SnGe (Pmm2), (100) surface, 15.3 Å film, hydrogen-capped / PBE / density of states within about 0.2 eV of the Fermi energy 0.015 states/eV per atom
orthorhombic PdPtSi₂ (010) (#31), t_film = 5.6 Å / PET-OMAD-S (machine-learned potential) / specific surface energy 1.65 J m-2
tetragonal Ru₂YSi₂ (#139) / PBEsol / ΔHf -0.92 eV atom⁻¹
hexagonal MoN (#194) / PBE / lattice constant a 2.861 Å / unit-cell edge length c 11.40 Å
rhombohedral Al₂O₃ (11-20) (#160), t_film = 4.5 Å / r2SCAN / ionization potential (IP) 6.65 eV
Pb3SnSeTe3 (P4/mmm), (110) surface, 16.1 Å film / PBE0 / ionization potential (IP) 4.70 eV
rhombohedral GeTe (11-20), t_film = 8.3 Å / PBE / electron affinity (EA) 3.83 eV; vs observed: GeTe (R3m): electron affinity 4.2 eV (2e+20 carriers per cm³, from Al-Al2O3-GeTe junction, tunnelling)
orthorhombic BiAlAg₆ (#25), magnesium substitutional on aluminum, 1 of 4 replaced / PBEsol (remark: doubtful: it includes the strain energy of another functional's geometry) / substitutional energy -0.30 eV
trigonal SnPbSSe (11-20) (#156), t_film = 4.1 Å / PET-OMAD-S (machine-learned potential) / specific surface energy 0.23 J m-2
GeSiP2 (Cm), (010) surface, 5.2 Å film / PBEsol / specific surface energy 1.05 J m-2
orthorhombic ordered Hf₀.₂₅Zr₀.₇₅O₂ (#38), neutral zirconium vacancy (site 1 of 2), 24-atom simulation cell / HSE06@PBE / computed widest gap in the density of states around EF 3.256 eV / computed ε(lowest unoccupied) − ε(highest occupied) 1.511 eV / total spin moment per cell 4 Bohr magnetons / maximum atom-resolved spin moment 0.419 Bohr magnetons
CoPd (R-3m), (10-10) surface, 3.9 Å film / r2SCAN+rVV10 / magnetic moment 1.22 μB per atom
orthorhombic Au₂O₃ (010) (#43), t_film = 6.4 Å / r2SCAN / specific surface energy 1.40 J m-2
GaAl5As6 (Pmm2) / GW (G0W0 from PBE) / computed energy gap 1.97 eV
InGa2Al3As5P (Cm) / r2SCAN / ΔHf -0.52 eV atom⁻¹
Ga2AlP3 (P3m1), neutral Ga vacancy (site 3 of 4), 48-atom cell / HSE06 (remark: doubtful: the moment doesn't fit the electron count, so bands are partly filled on this k-mesh) / computed widest gap in the density of states around EF 1.006 eV / computed ε(lowest unoccupied) − ε(highest occupied) 0.000 eV / total spin moment per cell 1.5 Bohr magnetons / maximum atom-resolved spin moment 0.258 Bohr magnetons
tetragonal CuO (101) (#131), t_film = 10.2 Å / r2SCAN / density of states within about 0.2 eV of the Fermi energy 0.587 states/eV per atom
WMoSe4 (Pmma), sheet, 3 layers / PBE / computed energy gap 0.97 eV; vs observed: Mo0.5W0.5Se2 (monolayer, P63/mmc): optical gap 1.57 eV (monolayer, 300 K, photoluminescence)
orthorhombic AlYSi (100) (#63), t_film = 8.0 Å / PBEsol / density of states within about 0.2 eV of the Fermi energy 0.477 states/eV per atom
MgCdZn2S4 (Cm), (010) surface, 5.9 Å film / PET-OMat-S (machine-learned potential) / specific surface energy 0.40 J m-2
tetragonal Ca₆As₂I₃Br₃ (#115) / SevenNet-l3i5 (machine-learned potential) / frequency of the highest optical mode at Γ in the computed cell 178.7 cm^-1
rhombohedral Ta₂LiNaO₆ (#146) / HSE06 (remark: doubtful: it includes the strain energy of another functional's geometry) / mixing energy relative to LiTaO₃ and NaTaO₃ in the R-3 structure 9.819 meV per atom
monoclinic ordered Ga₀.₂Al₀.₈P (#8), carbon substitutional on phosphorus (site 3 of 5), 1 of 15 replaced / PBEsol / substitutional energy 2.50 eV
TaMoN2 (P-3m1) / PBEsol / lattice constant a 2.867 Å / unit-cell edge length c 5.740 Å / ρ 12.39 g cm⁻³ / average nearest-neighbor distance 2.186 Å / minimum distance between any two atoms 2.181 Å
rhombohedral ordered In₀.₅Al₀.₅P (11-20) (#160), t_film = 6.0 Å / LDA / ionization potential (IP) 5.65 eV
L12 TiZn3 (Pm-3m) / MS2 (remark: doubtful: it includes the strain energy of another functional's geometry) / ΔHf -0.21 eV atom⁻¹
trigonal ordered W₀.₅Mo₀.₅S₂ (#164), rhenium substitutional on molybdenum, 1 of 8 replaced / optB88-vdW (remark: doubtful) / total spin moment per cell 0.427 Bohr magnetons / maximum atom-resolved spin moment 0.136 Bohr magnetons
cubic Ni (001) (#225), t_film = 8.8 Å / PBEsol (remark: doubtful: it includes the strain energy of another functional's geometry) / specific surface energy 2.64 J m-2; vs observed: Ni (Fm-3m): mean surface energy 2.28 J/m²
trigonal Al₆PAs₂Sb₃ (#156), silicon substitutional on antimony (site 3 of 3), 1 of 12 replaced / r2SCAN (remark: doubtful: the moment doesn't fit the electron count, so bands are partly filled on this k-mesh) / computed widest gap in the density of states around EF 0.617 eV / computed ε(lowest unoccupied) − ε(highest occupied) 0.000 eV
rhombohedral ordered Ga₀.₅Al₀.₅P (11-20) (#160), t_film = 7.8 Å / PBE / electron affinity (EA) 4.22 eV
hexagonal PbTaSe₂ (11-20) (#187), t_film = 8.5 Å / PBEsol / average nearest-neighbor distance 2.638 Å / height difference between the highest and lowest nuclei in the film 7.207 Å / minimum distance between any two atoms 2.453 Å
rhombohedral GaInPAs (11-20) (#160), t_film = 8.3 Å / HSE06@PBE / electron affinity (EA) 3.69 eV